Computed values

According to r2SCAN, TiPbS3 (space group Pnma, No. 62) has a magnetization M of 0.0 μB/atom.
According to r2SCAN, VO2 (space group P21/c, No. 14) has a bulk modulus B_0 of 161 GPa. Measurements on VO2 (P21/c) find a bulk modulus of 194 GPa (monoclinic M1, single crystal, 300 K, single-crystal XRD equation of state).
At the r2SCAN level, CaTe2 (space group Pnnm, No. 58) shows a shear elastic modulus of 6 GPa and a Young's modulus E of 18 GPa.
At the MPB, on r2SCAN+rVV10 with the gap of HSE06 level, Mo8Hg3Se16 (space group R-3m, No. 166) shows a smallest centre-to-centre separation of a waveguide pair at λ = 1550 nm of 868 nm.
At the HSE06 level, β-NaFeO2-type MgSiN2 shows a calculated E_g of 5.5 eV. Measurements on it find a band gap of 5.6 eV (wurtzite-type superstructure, orthorhombic, powder, X-ray absorption and emission spectroscopy).
According to linear response in r2SCAN, InPtSc (space group P-62m, No. 189) has an electron-phonon coupling constant of 0.69.
At the r2SCAN+U level, the (100) surface of Cs2Ni2W3O12 (space group P213) shows a VBM depth below vacuum of 6.4 eV.
According to r2SCAN, a (106) slab of Al7Zn2Cu2Li (space group P4/mmm, No. 123) has a γ_surf of 0.8 J/m².
At the strained cells' stresses (r2SCAN) level, Li3HTe (space group Pm-3m) (temperature: 900, bands: hse06, carriers: holes, doping: 19) shows a P-wave modulus M as provided to AMSET of 79 GPa.
According to r2SCAN, Au5IrFe2 (space group P4/mmm, No. 123) has a volume of 16 Å3/atom.
At the Boltzmann equation in PET-MAD, on a structure that the potential relaxed and DFT didn't level, Ru2YSb (space group Fm-3m, No. 225) (temperature: 300) (remark: without scattering by electrons) shows a κ_lat along the b axis at 300 K from the phonon Boltzmann equation with a machine-learned potential of 12.36 W m⁻¹ K⁻¹ and a lattice thermal conductivity κ_L in the c direction at 300 K from the phonon BTE with a machine learning interatomic potential of 12.36 W m⁻¹ K⁻¹.
At the r2SCAN+rVV10 level, CaPo (space group P63/mmc, No. 194) shows a bulk modulus B_0 of 37 GPa.
At the r2SCAN level, ε-ZnO2H2 shows a volume of 10 Å3/atom. When it is measured, the volume is 10.72 Å³/atom (298 K, diffraction).
At the r2SCAN+U level, Cu2BaO4 (space group P4/mnc, No. 128) shows a magnetization M of 0.0 μB/atom.
At the r2SCAN+rVV10 level, HgGe3Si4As2 (space group C2, No. 5) shows a volume of 22 Å3/atom.
According to r2SCAN with the gap of HSE06, with independent particles, YScN2 (space group R-3m) has an extinction coefficient k of the film at 193 nm of 1.18 and a refractive index n of the film at 193 nm of 2.66.
At the r2SCAN level, a (100) slab of Ti3ZnBi2Sr2O12 (space group Cmm2, No. 35) shows a γ_surf of 1.5 J/m².
At the HSE06 level, CsDyZnTe3 (space group Cmcm) (remark: 4f levels left out) shows a calculated E_g of 2.1 eV. In the lab, it shows a band gap of 2.12 eV (approximate value).
At the r2SCAN+U level, Ti2MnZnO6 (space group R3, No. 146) shows a bulk modulus B_0 of 184 GPa.
At the r2SCAN+rVV10, from the Fermi surface level, IrBe2 (space group Cmcm) shows a direction-averaged plasma frequency of 5.84 eV.
According to r2SCAN+rVV10, MgBiY3Se3 (space group Pm-3m, No. 221) has a bulk modulus B_0 of 68 GPa.
At the r2SCAN level, a (131) slab of CuZrHf (space group Fmmm, No. 69) shows a WF of 4.0 eV.
At the r2SCAN, static, by perturbation theory level, Ga19P7Se13 (space group Cm, No. 8) shows a static SHG d_max (parallel polarizations) of 52.24 pm/V and a powder-averaged static SHG coefficient of 24.32 pm/V.
At the HSE06 level, TmKO2 (space group P63/mmc, No. 194) shows an E_form of -2.9 eV/atom.
At the r2SCAN+rVV10 level, Ir5In3S12 (space group Imma, No. 74) shows a volume of 20 Å3/atom.
At the r2SCAN level, NbSiAs (space group P4/nmm) shows a bulk modulus B_0 of 160 GPa.
According to r2SCAN, static, by perturbation theory, MoCdSeO6 (space group P21212, No. 18) has a powder-averaged static SHG coefficient of 4.41 pm/V and a static SHG d_max (parallel polarizations) of 6.02 pm/V.
At the r2SCAN, at 300 K with vibrations level, MgTiB2O6 (space group R-3, No. 148) shows an equilibrium volume at 300 K (r2SCAN + phonons) of 9.22 Å3/atom.
At the Boltzmann transport at a constant relaxation time (r2SCAN's bands fitted to HSE06's, with spin-orbit coupling) level, As2Te3 (space group P21/c, No. 14) (temperature: 300, bands: hse06, doping: 19) shows a Seebeck coefficient at 300 K and a hole concentration of 10¹⁹ cm⁻³ in the constant relaxation time approximation of 340 μV/K, a conductivity effective mass m*_c for 10¹⁹ cm⁻³ p-type doping at 300 K of 0.49 mₑ, a N_v*K* for 10¹⁹ holes/cm³ at T = 300 K of 4.9, a maximum p-type power factor at 300 K (τ = 10 fs) of 13.0 μW/(cm K²), a p-type PF_max (best axis, 300 K, τ = 10 fs) of 29.7 μW/(cm K²) and a best-to-worst-axis S²σ ratio at 300 K, at the hole concentration that maximizes the best-axis S²σ of 9.8.
According to r2SCAN, ZnMg2 (space group Pnnm, No. 58) has a ratio of the second-largest to the largest principal plasma energy of 0.92, a flat-surface solar absorptance of 15 %, a T_vis (daylight, 10 nm thick film) of 16 %, a negative of the ratio of the real to the imaginary part of the permittivity at 633 nm of 1.89, a R(633 nm) of 87 % and a reflectance difference between polarizations at 633 nm of 3 points.
According to r2SCAN, Ni2FeO4 (space group Imma) has an E_form of -1.3 eV/atom.
At the LDA level, CdHgI4 (space group I-4, No. 82) shows a calculated E_g of 1.5 eV.